Calculated properties

PBE+U gives AgNiPO4 [Pnma] a largest spin moment on one atom of 1.830 μB.
GGA-PBE gives SrMnPt [Pmc21] a largest spin moment on one atom of 3.970 μB.
r²SCAN gives Na3SbNi2O6 [C2/m] a largest spin moment on one atom of 1.660 μB.
HSE gives a freestanding sheet of CrSe2 (remark: not the ground state) a largest spin moment on one atom of 2.950 μB.
r²SCAN predicts that Na2Co4Zn2O7 [P42nm] has a largest spin moment on one atom of 2.530 μB.
PBE+U predicts that GdCo6Ni3As5 [P63/mmc] has a largest spin moment on one atom of 6.940 μB.
HSE03 gives a freestanding sheet of NiClI (under an in-plane biaxial strain of +1%) a largest spin moment on one atom of 1.536 μB.
GGA-PBE gives PbVO3 [P4mm] (+1.5% biaxial strain in the (001) plane) a largest spin moment on one atom of 0.928 μB.
HSE03 gives Y3TiO6 [P-62m] ((0001) biaxial strain, ε∥ = +2%, ε⊥ = 0) a largest spin moment on one atom of 0.720 μB.
PBE+U gives Na2Mn2TeO6 [C2/m] a largest spin moment on one atom of 4.600 μB.
DFT-LDA gives BaCaMn2O6 [P4/mmm] (remark: not the ground state) a largest spin moment on one atom of 2.433 μB.
DFT-LDA gives K6IrCrF12 [R-3m] (external pressure of 2 GPa) a largest spin moment on one atom of 2.685 μB.
PBE+U predicts that Na6NiB4O10 [P-1] has a largest spin moment on one atom of 1.760 μB.
GGA-PBE gives rutile FeF2 [P42/mnm] (+2% biaxial strain in the (001) plane) (remark: doubtful: it relaxed to a cell whose proportions differ from the given one's by over 8%) a largest spin moment on one atom of 3.512 μB, an energy relative to the unstrained cell of 3.377 meV/atom and a mean in-plane stress, positive in tension of 2.139 GPa. In the lab, unstrained FeF2 (rutile, P42/mnm) shows an ordered moment of 3.93 μB (single crystal, for Fe, high-energy nonresonant magnetic x-ray diffraction).
AM05 predicts that Sr2HfMnO6 [P4/mmm] (started as Pmmm) has a largest spin moment on one atom of 2.624 μB and an energy relative to the P4/mmm structure of 0.00 meV/atom.
r²SCAN gives Ba4SrV5O15 [P1] a largest spin moment on one atom of 1.640 μB.
GGA-PBE gives CrRe13B6 [P3m1] a largest spin moment on one atom of 0.020 μB.
r²SCAN gives MnP-type FeAs a largest spin moment on one atom of 1.892 μB. As measured, FeAs (Pnma) has an ordered moment of 0.51 μB (MnP type, for Fe, double-helix order).
WC predicts that CoF2 [P42/mnm] has a largest spin moment on one atom of 2.683 μB. As measured, CoF2 (P42/mnm) has an ordered moment of 2.57 μB (for Co, at a low temperature).
HSEsol gives Cu2CoSnSe4 [Fmm2] (external pressure of 4.5 GPa) a largest spin moment on one atom of 2.320 μB.
DFT-LDA gives NaMnO2 [P-1] (-3.6% biaxial strain in the (001) plane, other dimensions held) a largest spin moment on one atom of 3.660 μB. Experimentally, unstrained NaMnO2 (P-1) has an ordered moment of 2.92 μB (for Mn, neutron powder diffraction).
HSE gives a freestanding sheet of VOCl (under an in-plane biaxial strain of +2%) a largest spin moment on one atom of 1.884 μB.
PBE0 predicts that CuSe2O5 [C2/c] (remark: not the ground state) has a largest spin moment on one atom of 0.733 μB. In the lab, it shows an ordered moment of 0.52 μB (monoclinic, single crystal, for Cu, 6 K, single-crystal neutron diffraction).
r²SCAN gives LaFeO3 [R3m] a largest spin moment on one atom of 3.917 μB. When LaFeO3 (Pnma) is measured, the ordered moment is 4.6 μB (for Fe).